Simulation summary

Crystal  Symmetry  System  Theory  Remark  Result  measured
Cu<sub>2</sub>Pt<sub>3</sub>Co<sub>2</sub>  R3m  -  r2SCAN  doubtful: it includes the strain energy of another functional's geometry  E<sub>form</sub> -0.02 eV/atom  -
AlB2-type vanadium diboride  -  under biaxial strain of -1.6% in the (0001) plane  LDA  -  atomic volume 7.3 Å³ per atom  unstrained VB2 (P6/mmm): volume = 7.93 Å³/atom (295 K, diffraction)
PbZrP2O8  C2/m  on the lattice of BaZrP2O8  HSE06  -  calculated band-gap energy 5.62 eV  -
SrPd2AsP3  Imm2  +1.6% biaxial strain in the (010) plane, other dimensions held  r2SCAN+SOC  -  calculated band-gap energy 0.00 eV  -
InFe<sub>2</sub>Si  P4/mmm  constrained to the Fe<sub>2</sub>AlSi lattice  PBEsol+DMFT  -  maximum long-time d-shell magnetic moment in the paramagnetic phase 0.251 Bohr magnetons; highest instantaneous on-site magnetic moment of the d electrons 1.587 Bohr magnetons; quasiparticle mass enhancement 1.413  -
CoCu6  R-3  -  PBEsol  -  minimum optical phonon frequency ω<sub>min</sub> at the Γ point (imaginary modes negative) 151.6 cm-1  -
Rh<sub>3</sub>CrCa<sub>2</sub>  R-3m  -  PBEsol  -  magnetic moment per atom 0.00 μB per atom  -
CrMn2Co  Fm-3m  +0.8% biaxial strain in the (110) plane  LDA  doubtful  calculated band-gap energy 0.00 eV  -